PET-MAD-S 1.6 (machine-learned potential) run on Cd2SnS3 (space group P21/m) finished: compression modulus = 67 GPa
r2SCAN run on (100)-oriented low-temperature Ni3Sn2 surface, 14.1 Å thick film (remark: doubtful: it includes the strain energy of another functional's geometry) finished: surface energy σ = 1.50 J m-2
PET-OMat-S (machine-learned potential) run on (100)-oriented LaTi2TaO8 surface (space group I-4m2), 10.6 Å thick film finished: surface energy σ = 0.22 J m-2
PBE run on (001)-oriented α-tin surface, H-passivated thin film, t = 10.0 Å finished: calculated smallest valence-to-conduction band gap at the same k-point = 0.368 eV; vs expt.: bulk Sn (Fd-3m): band gap 0 eV (at an unstated temperature)
PBE0@PBE run on Cd5S4Se (space group Imm2) finished: calculated smallest valence-to-conduction band gap at the same k-point = 2.521 eV
PBE+D3(BJ) run on HfSSe (space group P21/m), sheet, 2 layers finished: calculated E_gap = 0.66 eV
PBE+rVV10L run on Ni2GeSi, (100) thin film, ≈9 Å thick, Ge → Ti substitution at the outermost Ge sites finished: DOS within ~0.2 eV of E_F = 0.509 states/eV per atom
PBE run on IrMoO5 (space group Amm2), (010) surface, 7.9 Å film finished: DOS within ~0.2 eV of E_F = 0.334 states/eV per atom